Calculated properties

| Crystal | Symmetry | System | Method | Remark | Calculated bandgap [eV] | experimental value |
|---|---|---|---|---|---|---|
| Gd2HfMgO8Rb4 | Cmcm | - | HSE06 | - | 4.8 | - |
| TiMo6S14Cl12 | R-3m | - | r2SCAN+D4 | - | 1.9 | - |
| BeMgTe2 | Pna2_1 | - | HSE06 | - | 3.3 | - |
| Ag3AsMg2O6 | C2/m | - | r²SCAN | - | 1.3 | - |
| Gd2O10Th2U | C2/m | - | HSE06 | - | 3.4 | - |
| ordered Mg0.5Zn0.5Se2 | P2_1/c | - | G0W0 with spin-orbit coupling | - | 2.2 | - |
| ordered Zn7In0.5Ga1.5O10 | Pm | - | HSE06 | - | 2.6 | - |
| As2Hf2O9 | Cmce | - | HSE06 | - | 6.1 | - |
| CuIn31P31I | R3m | - | HSE06 | - | 1.2 | - |
| Cd2O6Os | P4_2/mnm | - | r²SCAN | - | 0.6 | - |
| AgAuBeO4 | P4/nmm | - | r2SCAN+rVV10 | - | 1.1 | - |
| HfPt2S4 | C2/m | - | r2SCAN+rVV10 | - | 1.7 | - |
| Ca16Y31AlO64 | R-3m | - | HSE06 | - | 5.6 | - |
| GeNi5Sb | Cmcm | - | r²SCAN | - | 0.0 | - |
| O24Sn7Sr8Te | P-1 | - | r2SCANh | - | 2.7 | - |
| ordered Sr0.25Ca0.75Se | Cmmm | - | HSE06 | - | 3.0 | - |
| F2OSeTb2 | P6_3/m | - | HSE06 | 4f levels left out | 3.8 | - |
| AmGe3Y3 | R3c | - | r²SCAN | - | 0.0 | - |
| Ge2Sr5Te2 | Cmce | - | r2SCANh | - | 1.5 | - |
| InLaO3 | R-3 | - | HSE06 | - | 3.5 | - |
| B6O12Po | R-3 | - | r2SCAN+rVV10 | - | 2.5 | - |
| Cu2La2O5 | Pbam | - | r2SCAN+U | - | 1.6 | - |
| RbAlTiO4 | Pna21 | - | an optimally tuned hybrid with spin-orbit coupling | - | 7.7 | - |
| avicennite (O3Tl2) | - | nonmagnetic calculation | HSE06 | - | 0.3 | O3Tl2 (Ia-3): optical gap = 1.6 eV |
| BeCaCd11O24Zn11 | P1 | - | B3LYP | - | 2.1 | - |
| InMo3SeS2 | Pm | - | HSE06 | - | 0.0 | - |
| FInO | P2_1/c | - | r2SCAN+rVV10 | - | 1.7 | - |
| AlCLi | Fddd | - | DD-r2SCANH | - | 2.1 | - |
| GeS4Zn2 | I-42m | - | G0W0 with spin-orbit coupling | - | 4.0 | - |
| Bi7ILa7O32Pm | P1 | - | HSE06 | 4f levels left out | 1.4 | - |
| monoclinic Li2MnO3 | - | - | HSE06 | - | 4.1 | band gap = 2.17 eV (powder, diffuse reflectance) |
| Cl5CuK4 | Cmcm | - | HSE06 | - | 4.1 | - |